Simulation summary

Cd2Sb2Te5 (P-3m1, #164), [11-20] axis strained by +2.25%, remaining dimensions unchanged | PET-OMat-S+D3(BJ) (machine-learned potential) | energy relative to the unstrained structure: 3.562 meV per atom | uniaxial stress (+ tensile, − compressive): 1.660 GPa
ZnSnO2 (P4mm) | DFT (LDA) | atomic volume: 16.1 Å3/atom
ordered In0.5Ga0.5S0.5Se0.5 (P3m1, #156), under biaxial strain of +2.4% in the (0001) plane, other dimensions fixed | DFT (LDA) | theoretical Eg: 0.17 eV
ordered ZnS0.25Se0.5Te0.25 (P3m1, #156), biaxially strained by +1.6% in the (0001) plane | DFT-r2SCAN | atomic volume: 23.9 Å3/atom
aluminum thiophosphate (AlPS4) (P222, #16) | PBE+D3(BJ) | atomic volume: 24.4 Å3/atom [lab value: volume = 23.99 Å³/atom (diffraction)]
Ni3Pb2Ag2O6 (P-31m, #162) | PBE+U | largest local magnetic moment (spin contribution): 1.470 μB
Ti3SrBa2O9 (Cmmm, #65), +1.2% uniaxial strain parallel to [100] | DFT-PBEsol | atomic volume: 12.4 Å3/atom
tetragonal lead titanate (P4mm, #99), same cell size and shape as BaTiO3 | GW (G₀W₀@PBE) | theoretical Eg: 3.52 eV
PdK2C2 (P-3m1, #164) | DFT (LDA) (remark: doubtful) | directionally averaged hole effective mass (harmonic mean): 0.742 m0
Ge3Ga2Te6 (R3m, #160), biaxially strained by +3% in the (0001) plane | rev-vdW-DF2 | perpendicular strain ε⊥ along the (0001) normal: -3.377 %
YSi2VO8 (I-4m2, #119) | PBEsol0 | theoretical lowest direct bandgap: 2.800 eV
SrCl2 (Pnnm), on the lattice of CaCl2 | DFT-HSE06 | theoretical lowest direct bandgap: 6.891 eV [lab value: unstrained SrCl2 (Fm-3m): band gap = 7.5 eV]